## orthorhombic RbKLiTiOF₅ (Imm2, no. 44)
DFT (PBEsol) results
remark: doubtful
electron effective mass: 8.09 m₀

## In4BiSb3 (P-43m), +1.6% uniaxial strain along [001]
vdW-DF2 results
E_strain: 0.667 meV per atom
applied uniaxial stress (σ > 0 for tension): 0.375 GPa

## rhombohedral HfZrCSe (R3m, no. 160)
DFT (PBEsol) results
formation energy from the elements: -1.3 eV atom⁻¹

## monoclinic InGaAl₄P₂As₄ (Cm, no. 8), +3% biaxial strain in (100), no Poisson relaxation
PET-MAD-S 1.6+D3(BJ) (machine-learned potential) results
E_strain: 20.98 meV per atom
mean in-plane stress σ_∥ (positive = tensile): 4.689 GPa

## trigonal GePb₂Te₃ (P3̄m1, no. 164), P = 6 GPa
vdW-DF3-opt1 results
calculated E_gap: 0.3 eV

## tetragonal WVMoCr (P4mm, no. 99)
r2SCAN meta-GGA results
cell volume per atom: 14 A^3/atom

## tetragonal AgCu₂Al (I4̄m2, no. 119)
EAM (force field) results
remark: without LO-TO splitting
highest-frequency Γ mode without LO–TO splitting: 273 cm⁻¹

## tetragonal TaZr₂Mo₅ (I4/mmm, no. 139)
DFT (PBEsol) results
remark: without LO-TO splitting
highest-frequency Γ mode without LO–TO splitting: 241 cm⁻¹

## monoclinic Hg₃ZnTe₄ (Pm, no. 6)
HSE06 hybrid DFT results
calculated min. direct gap: 0.395 eV

## rock-salt stannous telluride (Fm3̄m, no. 225), under uniaxial strain of +2% in the [110] direction
DFT (PBEsol) results
cell volume per atom: 31 A^3/atom
expt.: unstrained SnTe (Fm-3m): volume = 31.45 Å³/atom (diffraction)

## monoclinic NaHBrI (Pm, no. 6)
GW (G0W0@HSE06) results
calculated E_gap: 6.0 eV

## tetragonal CdHg₂ZnTe₄ (P4̄m2, no. 115)
DFT (PBEsol) results
Voigt–Reuss–Hill shear modulus: 15.51 GPa
E_VRH: 41.57 GPa
C11: 67.72 GPa
C12: 25.21 GPa
C13: 37.04 GPa
C33: 56.07 GPa

## Mg6NiPtPd4 (I4/mmm), +1.6% uniaxial strain along [001]
r2SCAN meta-GGA results
lowest q = 0 optical phonon frequency ν_opt (minus sign if imaginary): 81.83 cm⁻¹

## hexagonal ReAlB₄ (P6/mmm, no. 191)
MACE-MPA-0 (machine-learned potential) results
formation energy from the elements: 0.0 eV atom⁻¹

## cubic strontium monoxide (SrO) (Pm3̄m, no. 221)
AFQMC results
cell volume per atom: 15 A^3/atom
expt.: SrO (Fm-3m): volume = 17.19 Å³/atom (298 K, diffraction)

## CuTl3P2Te2 (P-4m2), on the lattice of CuIn3P2Te2
r2SCAN meta-GGA results
remark: without LO-TO splitting
highest-frequency Γ mode without LO–TO splitting: 294 cm⁻¹

## rhombohedral GaB₃As₄ (R3m, no. 160), P = 10 GPa
DFT (PBEsol) results
cell volume per atom: 14 A^3/atom

## orthorhombic Mo₂Sn₃Pb (Fmm2, no. 42)
r2SCAN meta-GGA results
cell volume per atom: 21 A^3/atom

## orthorhombic palladium(IV) fluoride (PdF₄) (Fdd2, no. 43), under biaxial strain of +0.8% in the (001) plane
r2SCAN meta-GGA results
remark: without LO-TO splitting
highest-frequency Γ mode without LO–TO splitting: 668 cm⁻¹

## LaY2AlN (P4/mmm)
HSE06 hybrid DFT results
remark: doubtful: it includes the strain energy of another functional's geometry
formation energy from the elements: -1.0 eV atom⁻¹

## rhombohedral Sc₂ZnSnO₆ (R3, no. 146)
r2SCAN meta-GGA results
lowest q = 0 optical phonon frequency ν_opt (minus sign if imaginary): 113.2 cm⁻¹
average electronic part of the relative permittivity: 4.292
mean long-wavelength refractive index: 2.072
optical anisotropy Δn (n_e − n_o): -0.053

## trigonal Ta₂Ti₂CN (P3̄m1, no. 164)
DFT (PBEsol) results
formation energy from the elements: -1.0 eV atom⁻¹

## tetragonal SrAgSCl (P4/nmm, no. 129), +2.4% strain along [001], no Poisson relaxation
r2SCAN meta-GGA results
low-frequency dielectric constant: 54

## LaPdGaSn (R3m)
DFT (PBEsol) results
mean density of states in a window of roughly ±0.2 eV centred on E_F: 0.488 states/eV per atom
mean Fermi speed: 5.086 10⁵ m/s
Voigt–Reuss–Hill shear modulus: 35.63 GPa
E_VRH: 93.62 GPa
C11: 160.0 GPa
C12: 70.73 GPa